Compound	Symmetry	Case	Theory	V/N [Å³/atom]	measured
trigonal BaMg2P2	P-3m1	-	MACE-MPA-0+D3(BJ) (machine-learned potential)	24.1	-
CaF2-type NiSi2	-	-1.5% (001) biaxial strain	AM05	12.8	unstrained NiSi2 (Fm-3m): volume = 13.17 Å³/atom (diffraction)